Simulation summary

AlPt8, (100) thin film, about 8 Å thick ({110} on the underlying cubic axes)
functional: TM
D(E) averaged from about 0.2 eV below to about 0.2 eV above EF: 1.188 states/eV per atom

rutile VO2 (P42/mnm), (110) surface, 12.8 Å film
functional: r2SCAN+D3(BJ)-ATM
D(E) averaged from about 0.2 eV below to about 0.2 eV above EF: 0.293 states/eV per atom
spin polarization near EF: 100 %
largest atomic spin magnetic moment: 1.082 μ_B

dhcp FeH (P63/mmc), (11-20) surface, 6.5 Å film
functional: HISS
D(E) averaged from about 0.2 eV below to about 0.2 eV above EF: 0.128 states/eV per atom
spin polarization near EF: -25.92 %
largest atomic spin magnetic moment: 2.884 μ_B

AlIn2N2P (Imm2)
functional: GGA-PBEsol
D(E) averaged from about 0.2 eV below to about 0.2 eV above EF: 0.134 states/eV per atom

Nb2Se3 (P3m1), 2D slab, 2 layers
functional: r²SCAN
D(E) averaged from about 0.2 eV below to about 0.2 eV above EF: 0.455 states/eV per atom

Pd4PtTa2 (C2/m)
functional: r2SCAN+SOC
D(E) averaged from about 0.2 eV below to about 0.2 eV above EF: 0.490 states/eV per atom

Al2V5 (C2/m)
functional: OFR2
D(E) averaged from about 0.2 eV below to about 0.2 eV above EF: 1.104 states/eV per atom

(11-20)-oriented Ga2LaSi2 surface (P-3m1), 12.8 Å film
functional: r2SCAN+SOC
D(E) averaged from about 0.2 eV below to about 0.2 eV above EF: 0.470 states/eV per atom

(10-10)-oriented Ca2In6Mg surface (P-3m1), 11.1 Å film
functional: rev-vdW-DF2
remark: doubtful
D(E) averaged from about 0.2 eV below to about 0.2 eV above EF: 0.405 states/eV per atom

Ag3In2Sn2 (C2/m), (110) surface, 9.0 Å film
functional: rev-vdW-DF2
D(E) averaged from about 0.2 eV below to about 0.2 eV above EF: 0.383 states/eV per atom

(10-10)-oriented Mo4NbRu2Ti surface (R-3m), 3.8 Å film
functional: HSE12s
D(E) averaged from about 0.2 eV below to about 0.2 eV above EF: 0.636 states/eV per atom

Fe8Ga (I4/mmm)
functional: r2SCAN+rVV10
D(E) averaged from about 0.2 eV below to about 0.2 eV above EF: 0.544 states/eV per atom
spin polarization near EF: -44.51 %
largest atomic spin magnetic moment: 2.747 μ_B

V2SnO6 (P-31m)
functional: r²SCAN
D(E) averaged from about 0.2 eV below to about 0.2 eV above EF: 0.471 states/eV per atom
spin polarization near EF: 100 %
largest atomic spin magnetic moment: 0.877 μ_B

InSe4Sn3 (P4/mmm)
functional: HSE03
D(E) averaged from about 0.2 eV below to about 0.2 eV above EF: 0.167 states/eV per atom

LaCoPO (P4/nmm)
functional: vdW-DF-C09
D(E) averaged from about 0.2 eV below to about 0.2 eV above EF: 0.368 states/eV per atom
spin polarization near EF: 2.19 %
largest atomic spin magnetic moment: 0.508 μ_B
measured: ordered moment = 0.295 μB (powder, for Co, dc magnetisation in the ferromagnetic phase)

(100)-oriented Pd3Rh surface (I4/mmm), 5.8 Å film
functional: r²SCAN
D(E) averaged from about 0.2 eV below to about 0.2 eV above EF: 1.255 states/eV per atom
spin polarization near EF: -35.77 %
largest atomic spin magnetic moment: 1.274 μ_B

Hf2MgS4 (C2/m)
functional: HSE
D(E) averaged from about 0.2 eV below to about 0.2 eV above EF: 0.298 states/eV per atom

Ga2MoNb2 (P4/mbm)
functional: optB88-vdW
D(E) averaged from about 0.2 eV below to about 0.2 eV above EF: 0.383 states/eV per atom

VW2GeSi5 (Fmm2), (100) surface, 4.5 Å film
functional: HSE
D(E) averaged from about 0.2 eV below to about 0.2 eV above EF: 0.389 states/eV per atom

(110)-oriented GaMgPd2 surface (Fm-3m), 8.7 Å film
functional: HSE
D(E) averaged from about 0.2 eV below to about 0.2 eV above EF: 0.259 states/eV per atom

(010)-oriented AgAl3Ga2 surface (C2/m), 4.3 Å film
functional: HSE
remark: doubtful
D(E) averaged from about 0.2 eV below to about 0.2 eV above EF: 0.317 states/eV per atom

AuAg2 (Immm), (100) surface, 5.7 Å film
functional: GGA-PBEsol
remark: doubtful
D(E) averaged from about 0.2 eV below to about 0.2 eV above EF: 0.368 states/eV per atom

CuNiRhTa (I-4m2)
functional: HSE
D(E) averaged from about 0.2 eV below to about 0.2 eV above EF: 0.370 states/eV per atom
average electron speed at the Fermi level: 5.895 10⁵ m/s

(10-10)-oriented Ag2S6TeV3 surface (P-62m), 14.1 Å film
functional: SG4
D(E) averaged from about 0.2 eV below to about 0.2 eV above EF: 0.329 states/eV per atom